{"formula": "Nb3 Ru4 Zn1", "sg": "R3̄m", "xc": "PET-OMat-S (machine-learned potential)", "average volume per atom [Å³ per atom]": 15.5}
{"formula": "AuPd3", "sg": "Cmmm", "case": "at 1.5 GPa", "xc": "EAM (force field)", "average volume per atom [Å³ per atom]": 15.2}
{"formula": "Ag5 Ni3", "sg": "P2/m", "xc": "HSE03", "average volume per atom [Å³ per atom]": 14.9}
{"formula": "F3 O3 Te1 Tl3", "sg": "R3", "xc": "DFT-LDA", "average volume per atom [Å³ per atom]": 17.4}
{"formula": "Ga1 Rh1", "sg": "P2₁3", "case": "(001) plane strained biaxially by -2%", "xc": "r2SCAN meta-GGA", "average volume per atom [Å³ per atom]": 13.8, "experiment": "unstrained Ga1 Rh1 (Pm-3m): volume 13.55 Å³/atom (diffraction)"}
{"formula": "ordered GeS₀.₂Te₀.₈", "sg": "C2/m", "xc": "PET-MAD-S 1.6 (machine-learned potential)", "average volume per atom [Å³ per atom]": 25.3}
{"formula": "Ir1 Ni1 Pt2 Si4", "sg": "Pm", "xc": "r2SCAN meta-GGA", "average volume per atom [Å³ per atom]": 14.1}
{"formula": "LuNbSe4", "sg": "C2/c", "xc": "DFT (PBEsol)", "average volume per atom [Å³ per atom]": 23.2}